Q: What does PBEsol give for K2PbGe2Se4 [C2/m]?
A: The E_form is -0.64 eV per atom.

Q: What does r2SCAN give for Ta4RhCo [P4/mcc]?
A: The E_form is -0.26 eV per atom.

Q: What does HSE06 give for SrRuIrSi2 [I-4m2] (remark: doubtful: it includes the strain energy of another functional's geometry)?
A: The E_form is -0.91 eV per atom.

Q: What does r2SCAN give for MgLa2PtO6 [P21/c]?
A: The E_form is -2.75 eV per atom.

Task: estimate the PET-MAD-S 1.6+D3(BJ) (machine-learned potential) result for PbCdBr2I2 [C2/m].
Answer: E_form -1.09 eV per atom

Q: What does r2SCAN give for Ta4GaTe4S4 [F-43m]?
A: The E_form is -0.82 eV per atom.

Q: What does vdW-DF3-opt1 give for CaGe3 [I4/mmm] (remark: doubtful: it includes the strain energy of another functional's geometry)?
A: The E_form is -0.34 eV per atom.

Q: What does PBEsol give for RhPt3 [Pm-3m]?
A: The E_form is -0.01 eV per atom.

Q: What does AM05 give for GeSe2 [P3121] (remark: doubtful: it includes the strain energy of another functional's geometry)?
A: The E_form is -0.16 eV per atom.
In experiments on GeSe2 (P21/c), the formation enthalpy is -102 kJ/mol, or -0.353 eV per atom (by combustion calorimetry in fluorine).

Q: What does PBEsol give for ordered KI0.5Br1.5 [C2/m]?
A: The E_form is -1.33 eV per atom.

Task: estimate the r2SCAN result for ScHfCu [I4mm].
Answer: E_form -0.09 eV per atom

Task: estimate the PET-OMat-S (machine-learned potential) result for BaYZn2Ge2 [P-3m1].
Answer: E_form -0.57 eV per atom

Task: estimate the SG4 result for Na2ScSbSe2S2 [P2/m].
Answer: E_form -1.11 eV per atom

Q: What does PBEsol give for SrNi4O8 [R-3m]?
A: The E_form is -1.20 eV per atom.

Q: What does N12 give for TiTaMo3 [Fmm2] (remark: doubtful: it includes the strain energy of another functional's geometry)?
A: The E_form is -0.07 eV per atom.

Task: estimate the r²SCAN+SOC result for Pt2Au [I4/mmm] (remark: doubtful: it includes the strain energy of another functional's geometry).
Answer: E_form 0.05 eV per atom

Task: estimate the SevenNet-0 (machine-learned potential) result for Ba2SrLaRuZnO8 [Amm2].
Answer: E_form -2.28 eV per atom

Task: estimate the r2SCAN result for AuSbTe [C2/c].
Answer: E_form -0.13 eV per atom

Q: What does r2SCAN give for Hg2Zn3Se4Te [Imm2]?
A: The E_form is -0.54 eV per atom.

Task: estimate the rVV10 result for V2WRh [P4/mmm] (remark: doubtful: it includes the strain energy of another functional's geometry).
Answer: E_form -0.16 eV per atom

Task: estimate the HSE06 result for CoNiCu3 [R3m] (remark: doubtful: it includes the strain energy of another functional's geometry).
Answer: E_form 0.02 eV per atom

Q: What does OFR2 give for Ca2Au2AsSb [P3m1] (remark: doubtful: it includes the strain energy of another functional's geometry)?
A: The E_form is -0.86 eV per atom.

Task: estimate the PBEsol result for ordered In0.2Ga0.8As [I-4m2].
Answer: E_form -0.28 eV per atom

Task: estimate the r2SCAN result for ordered Ga0.2Al0.8N [I-4].
Answer: E_form -1.42 eV per atom

Q: What does LDA give for Mg4La2PdPt [Amm2] (remark: doubtful: it includes the strain energy of another functional's geometry)?
A: The E_form is -0.59 eV per atom.

Q: What does SCAN+rVV10 give for Nb4TeSe3S4 [Pm] (remark: doubtful: it includes the strain energy of another functional's geometry)?
A: The E_form is -1.00 eV per atom.

Task: estimate the r2SCAN result for NaO [P63/mmc].
Answer: E_form -1.18 eV per atom
In experiments on Na2O2 (P-62m), the formation enthalpy is -119.2 kcal/mol (298 K).

Task: estimate the MACE-MPA-0 (machine-learned potential) result for RbZnAuTe2 [Cmme].
Answer: E_form -0.59 eV per atom

Q: What does PBEsol give for Mg2Cd2TeSe3 [C2]?
A: The E_form is -0.81 eV per atom.

Q: What does r²SCAN+SOC give for BaLaZn2Si2 [P-3m1]?
A: The E_form is -0.60 eV per atom.

Q: What does r2SCAN give for Cs2InBr5 [I4mm]?
A: The E_form is -1.69 eV per atom.

Task: estimate the r²SCAN+D3(BJ)-ATM+SOC result for Ga2SSeTe [Cm] (remark: doubtful: it includes the strain energy of another functional's geometry).
Answer: E_form -0.61 eV per atom